DFT results

At the PBEsol level, trigonal Cd4HgZnS6 (P3m1, #156) shows a calculated band gap of 0.65 eV. At the PBEsol level, tetragonal Pt5Co2Sn (I4/mmm, #139) shows a calculated band gap of 0.00 eV. At the LAK level, rhombohedral AgCl3 (R-3m, #166) shows a calculated band gap of 1.17 eV. At the HSE06 level, orthorhombic RaAg2SiS4 (I222, #23) shows a calculated band gap of 2.06 eV. According to AM05, tetragonal SrPdSe (I41md, #109) has a calculated band gap of 0.00 eV. At the PBEsol level, NiNbO3 (R-3c) shows a calculated band gap of 0.00 eV. According to HSE06, Mg2AsN3 (Cmc21) (+3.38% shear strain between [100] and [001]) has a calculated band gap of 4.14 eV. According to PBEsol, cubic Ag3PTe4 (P-43m, #215) has a calculated band gap of 0.00 eV. At the DD-PBE0 level, rhombohedral RbKSrCr2O8 (R3m, #160) (ε_biax = +3% in the (0001) plane) shows a calculated band gap of 6.19 eV. According to HSE06, rhombohedral In4Al3N7 (R3m, #160) has a calculated band gap of 2.49 eV. According to HSE06, BaSbH (P1) (-3% biaxial strain in the (010) plane) has a calculated band gap of 0.90 eV. At the HSE06 level, trigonal Pb2Bi2Se5 (P-3m1, #164) (in the Pb2Bi2S5 lattice) shows a calculated band gap of 0.00 eV. At the HSE06 level, perovskite rubidium calcium hydride (ε_biax = +2.4% in the (001) plane) shows a calculated band gap of 4.46 eV. According to HISS, monoclinic Ru7Si2O12 (C2/c, #15) (remark: doubtful) has a calculated band gap of 0.41 eV. At the HSE06 level, La2Pd2In (P4/mbm) shows a calculated band gap of 0.00 eV. According to HSE06, rhombohedral RuGaCl6 (R-3, #148) (ε_biax = +1.5% in the (0001) plane) has a calculated band gap of 1.67 eV. At the HSE06 level, ZrTiN2 (C2) (-3% biaxial strain in the (010) plane) shows a calculated band gap of 0.00 eV. According to TPSS, monoclinic BaSr3Au4Pb4 (C2/m, #12) has a calculated band gap of 0.00 eV. As measured, RuGe (B20 cubic, P213) has a band gap of 0.15 eV (ceramic, electrical resistivity). According to PBEsol, monoclinic RuGe (C2/m, #12) has a calculated band gap of 0.00 eV. At the HSE06 level, tetragonal Li4PtO4 (I4/m, #87) (remark: doubtful: it relaxed to a cell whose proportions differ from the given one's by over 8%) shows a calculated band gap of 0.75 eV. According to HSE06, tetragonal W2CoPtNi2 (P4mm, #99) has a calculated band gap of 0.00 eV. When GaSe (P63/mmc) is measured, the band gap is 2.0 eV. At the SCAN0 level, beta-gallium monoselenide (P63/mmc, #194) shows a calculated band gap of 2.79 eV. At the HSE06+D3 level, triclinic WSBr4 (tungsten sulfide tetrabromide) (P-1, #2) shows a calculated band gap of 2.25 eV. Measurements on MgZnO2 (alloy, P63mc) find a band gap of 4.5 eV (film). At the r2SCAN level, orthorhombic MgZnO2 (Pna21, #33) shows a calculated band gap of 2.71 eV. According to HISS, Cu2MnHfS4 (Fmm2) has a calculated band gap of 3.29 eV. At the HSE06 level, rhombohedral InGa6P3As4 (R3m, #160) shows a calculated band gap of 1.53 eV. At the r2SCAN level, CuNiSn (P-62m) (on the lattice of PdNiSn) shows a calculated band gap of 0.00 eV. According to HSE06, monoclinic BaSrLaTaO6 (Cm, #8) has a calculated band gap of 5.19 eV. At the GW (G0W0@PBEsol) level, Ge2SnSiO8 (Pmmm) shows a calculated band gap of 3.77 eV. According to PBEsol, tetragonal Nb2Co2SiGe (P-4m2, #115) (uniaxial strain ε = -2.4% along [001]) has a calculated band gap of 0.80 eV. According to HSE06, ZnLa2PbO6 (R-3) has a calculated band gap of 3.03 eV. Experiment gives unstrained NbAl3 (tI8 (Al3Ti type), I4/mmm) a band gap of 0 eV (a metal, no gap). At the HISS level, D022 niobium trialuminide (ε_biax = -2% in the (110) plane) shows a calculated band gap of 0.00 eV.